Computed values

| Formula | Symmetry | System | observed | Functional | Result |
|---|---|---|---|---|---|
| ordered Hf₀.₅Zr₀.₅SnO₄ | Pm, No. 6 | fixed HfZrTi₂O₈ cell | - | PBEsol | average nearest-neighbor distance 1.972 Å; average distance from the Sn site to its 5 nearest neighbors 2.018 Å |
| rutile (titanium(IV) oxide) | - | under biaxial strain of -2% in the (001) plane | unstrained TiO2 (P42/mnm): volume 10.39 Å³/atom (diffraction) | PET-OMat-S (machine-learned potential) | cell volume per atom 10.4 Å^3/atom |